Calculated properties

formula, symmetry, case, functional, remark, result, experiment
MoIrO₅, No. 38, (001)-plane biaxial strain: +1.6%, PBEsol, -, DOS near EF (about ±0.2 eV) 0.292 states/eV per atom; strain-induced change in total energy 10.63 meV per atom; avg. in-plane stress (+ = tension) 8.303 GPa, -
GaScN₂, No. 156, -, PW91, -, heat of formation -1.24 eV per atom, -
4H-germanium, -, (0001)-plane biaxial strain: -1%, r²SCAN, -, atomic volume 22.5 Å^3/atom, unstrained Ge (Fd-3m): volume 22.63 Å³/atom (diffraction)
V₃NbO₈, No. 47, applied [100]–[010] shear of +3%, SevenNet-0 (machine-learned potential), -, strain-induced change in total energy 0.610 meV per atom; shear stress τ 0.794 GPa, -
Zr₂Hf₃N₅, No. 166, under uniaxial strain of +2% in the [11̄00] direction, PET-OMAD-S (machine-learned potential), -, atomic volume 11.6 Å^3/atom, -
Ga₂ScYO₆, No. 164, -, r²SCAN, -, electron effective mass 0.37 m0, -
TaSiC₂, No. 156, (101̄0)-plane biaxial strain: -0.5%, PBE, -, DOS near EF (about ±0.4 eV) 0.318 states/eV per atom; strain-induced change in total energy 0.998 meV per atom; avg. in-plane stress (+ = tension) -2.166 GPa, -
GaY₇N₈, No. 156, keeping the In₇GaN₈ lattice, PBEsol, -, electron effective mass 0.39 m0, -
MnVBa₃O₈, No. 160, -, PBEsol, -, harmonic mean of the directional hole effective masses 3.734 m0; highest spin magnetic moment among all atomic sites 1.575 μB, -
Au₆CsRbS₄, No. 8, -, PBEsol+D3(BJ), doubtful: it includes the strain energy of another functional's geometry, heat of formation -0.19 eV per atom, -
Zn3SeTe2, Imm2, -, HSE06, -, calculated lowest direct bandgap 2.124 eV, -
zinc-blende ZnS, No. 216, -, HSE06, -, calculated band gap 3.17 eV, "band gap 3.8 eV (cubic, single crystal)"
MgTa11Si8, P4/m, -, PBE, -, mass per unit volume 11.70 g/cm³; nearest-neighbor distance averaged over all atoms 2.542 Å; a 6.730 Å; lattice constant c 7.020 Å; average Ta-site bond length (first coordination sphere) 2.698 Å, -
δ-niobium(III) nitride, -, -, vdW-DF-cx, -, atomic volume 10.6 Å^3/atom, volume 10.47 Å³/atom (diffraction)
NiRu, No. 166, (0001)-plane biaxial strain: +0.75%, PBE, -, DOS near EF (about ±0.2 eV) 1.401 states/eV per atom; Fermi velocity averaged over the Fermi surface 3.558 10⁵ m/s; strain-induced change in total energy 2.240 meV per atom; avg. in-plane stress (+ = tension) 3.990 GPa, -
SnGeBi4Te8, -, sheet, HSE06@PBE, doubtful, valence band maximum below the vacuum level 5.31 eV, -
In₄AsN₃, No. 215, -, PBE, -, a 5.327 Å; mass per unit volume 6.331 g/cm³; nearest-neighbor distance averaged over all atoms 2.279 Å; shortest center-to-vertex distance in the As coordination polyhedron 2.518 Å; longest As bond length in the first coordination shell 2.518 Å, -
cubic ZrO2, Fm-3m, at 10 GPa, PBE, -, electron effective mass 0.77 m0, -
2H-tungsten(IV) selenide, No. 194, -, HSE06, -, calculated band gap 1.44 eV, band gap 1.2 eV (2H)
argentous fluoride (AgF), No. 225, keeping the NaF lattice, r2SCAN+D4, doubtful, DOS near EF (about ±0.2 eV) 0.158 states/eV per atom, -
CoIrSi₂, No. 4, (001)-plane biaxial strain: +3.6%, PBEsol, -, strain-induced change in total energy 28.62 meV per atom; avg. in-plane stress (+ = tension) 10.26 GPa, -
Fe₃Mn₂, No. 69, under uniaxial strain of +1.2% in the [010] direction, PET-OMat-S (machine-learned potential), -, atomic volume 11.4 Å^3/atom, -
RuCoSi2, P4/mmm, -, PBEsol, without LO-TO splitting, top zone-centre optical mode 468 cm-1, -
magnesium metastannate (MgSnO₃), No. 155, under uniaxial strain of -1.2% in the [112̄0] direction, rigid-ion Morse (force field), -, strain-induced change in total energy 0.994 meV per atom; uniaxial normal stress (compression negative) -2.326 GPa, -
CsRbMnF6, F-43m, -, r²SCAN, -, calculated band gap 3.68 eV, -
In5GaTe6, -, sheet, r²SCAN, -, calculated lowest direct bandgap 1.814 eV, -
cubic lanthanum aluminium oxide, -, "+2% (001) biaxial strain, out-of-plane dimension fixed", HSE06, -, calculated lowest direct bandgap 4.817 eV, "unstrained LaAlO3 (R-3c): band gap 5.6 eV (single crystal, optical measurement)"
rock-salt lithium hydride, -, (001)-plane biaxial strain: -2%, PBEsol, -, mass per unit volume 0.868 g/cm³; nearest-neighbor distance averaged over all atoms 1.950 Å; shortest center-to-vertex distance in the Li coordination polyhedron 1.950 Å; longest Li bond length in the first coordination shell 1.999 Å; εzz (z normal to the (001) plane) 0.450 %, "unstrained LiH (rock-salt, Fm-3m): density 0.77 g/cm³"
Ni₂RhFe, No. 156, -, RPBE, -, DOS near EF (about ±0.2 eV) 1.460 states/eV per atom; Fermi velocity averaged over the Fermi surface 2.185 10⁵ m/s; spin polarisation in the vicinity of the Fermi level -51.02 %; highest spin magnetic moment among all atomic sites 2.789 μB, -
V₂ZrHf₂O₁₀, No. 160, -, PET-OMat-S (machine-learned potential), -, VRH shear modulus G 111.3 GPa; Hill Young's modulus EH 289.6 GPa; stiffness matrix element C11 389.6 GPa; stiffness matrix element C12 149.8 GPa; stiffness matrix element C13 196.6 GPa; stiffness matrix element C33 322.9 GPa, -
CoNiRhAl, I-4m2, -, PBE, doubtful: it includes the strain energy of another functional's geometry, heat of formation -0.33 eV per atom, -
PtZrS₂Se₂, No. 156, -, PBE+D3(BJ), -, mass per unit volume 6.420 g/cm³; nearest-neighbor distance averaged over all atoms 2.537 Å; a 3.676 Å; lattice constant c 11.24 Å; mean distance d_avg of the 6 nearest atoms from the Zr site 2.568 Å, -